First-principles data

r2SCAN+rVV10 run on GaSb (I4/mmm) finished: formation energy = 0.07 eV per atom; vs lab value: GaSb (F-43m): formation enthalpy = -41.86 kJ/mol (298 K)
r2SCAN+rVV10 run on hexagonal LiZnSb finished: formation energy = -0.44 eV per atom
DFT-r2SCAN run on xenotime TmPO₄ finished: formation energy = -3.35 eV per atom; vs lab value: formation enthalpy = -1965 kJ/mol (powder, 298.15 K, oxide-melt solution calorimetry)
DFT-r2SCAN run on MgZn (Pmma, orthorhombic) finished: formation energy = -0.08 eV per atom; vs lab value: MgZn (phase not stated): formation enthalpy = -4 kcal/mol (298 K)
DFT-r2SCAN run on Cu8Sn3WSe4S8 (Cm) finished: formation energy = -0.35 eV per atom
DFT-HSE06 run on Ba₂Cu(AsO₄)₂ (C2/m, monoclinic) finished: formation energy = -1.96 eV per atom
r2SCAN+D4 run on Cu2MoSe4 (I-42m) finished: formation energy = -0.40 eV per atom
DFT-r2SCAN run on SrCa₂Ag (Cmcm, orthorhombic) finished: formation energy = -0.16 eV per atom
DFT-r2SCAN run on BaPt₂SnSb (P2₁/m, monoclinic) finished: formation energy = -0.90 eV per atom
DFT-r2SCAN run on Al₃₁S (P4mm, tetragonal), NM calculation finished: formation energy = 0.02 eV per atom
r2SCANh run on TiGeO₄ (Cmmm, orthorhombic) finished: formation energy = -2.58 eV per atom
DFT-r2SCAN run on orthopyroxene MgGeO₃ finished: formation energy = -2.35 eV per atom; vs lab value: MgGeO3 (phase not stated): formation enthalpy = -1208.3 kJ/mol (298 K)